| Crystal | Symmetry | measured | Functional | Modulus of rigidity (G) [GPa] | Modulus of elasticity [GPa] |
|---|---|---|---|---|---|
| BaO | P63/mmc | BaO (Fm-3m): shear modulus 35.4 GPa | r²SCAN+rVV10 | 13 | 37 |
| InAl3N4 | Cm | - | r2SCAN meta-GGA | 103 | 261 |
| CdGa2SnAs4 | I-42m | - | r2SCAN meta-GGA | 34 | 87.3 |
| NaSrBr3 | R-3 | - | r²SCAN+rVV10 | 7 | 19 |